- Zr2Hf3Ir (R-3m): r2SCAN e-ph resistivity at 300 K (I ∥ ab) 62.16 μΩ-cm, phonon contribution to the c-axis resistivity at 300 K 39.47 μΩ-cm, electron-phonon interaction constant lambda 0.543, electron mean free path at 300 K 2.919 nm
- InAlN2 (P3m1), under biaxial strain of -1% in the (11-20) plane: PBEsol volume 12.8 A^3/atom
- Z-phase NbCrN, under +4.5% shear between [100] and [001]: SevenNet-0 (machine-learned potential) (remark: without LO-TO splitting) ω_max(Γ) 500 1/cm
- In2Al3PAs4 (I-4m2), under +1.2% shear between [001] and [100]: PBEsol (remark: doubtful) ⟨ε∞⟩ 10.93, isotropically averaged refractive index n(λ → ∞) 3.306
- HfTeSe (C2/m), at p = 2 GPa: LDA theoretical bandgap energy 0.00 eV
- TiO2 (titania) (Pmmn): PBEsol (remark: doubtful) average lattice thermal conductivity at 300 K 14.55 W m⁻¹ K⁻¹, isotropic average of the lattice thermal conductivity tensor at 300 K in the absence of isotopic disorder 14.64 W m⁻¹ K⁻¹; vs lab value: TiO2 (phase not stated): thermal conductivity = 8.8 W/(m K)
- BaZn2AlSn (I4mm): r2SCAN+SOC enthalpy of formation -0.37 eV atom⁻¹
- Pt7Ag (Fm-3m): HSE06 (remark: doubtful: it includes the strain energy of another functional's geometry) enthalpy of formation -0.03 eV atom⁻¹
- Ba3In2As3P (C2), at p = 2 GPa: PET-OMat-S (machine-learned potential) lowest q = 0 optical phonon frequency ν_opt (minus sign if imaginary) 41.50 1/cm
- MgCd3S2Se2 (R3m), -2% biaxial strain in the (0001) plane: HSE06 volume 20.5 A^3/atom
- AlZn3 (R-3m), under biaxial strain of +1.5% in the (0001) plane: HSE06 volume 16.1 A^3/atom
- orthorhombic silver aluminum oxide: optB88-vdW theoretical bandgap energy 0.88 eV; vs lab value: band gap = 2.83 eV
- VPtNi (P-6m2): HSE06 density of states within about 0.2 eV of the Fermi energy 0.503 states/eV per atom, ⟨vF⟩ 5.902 10⁵ m/s
- RuAu3 (P-6m2): HISS magnetic moment per atom 0.59 Bohr magnetons per atom
- ScPt2Zn (P4/mmm): r2SCAN basal-plane ρλ 10.37 10⁻¹⁶ Ω m²
- C2GeSi7 (Imm2): LDA density of states within about 0.2 eV of the Fermi energy 0.069 states/eV per atom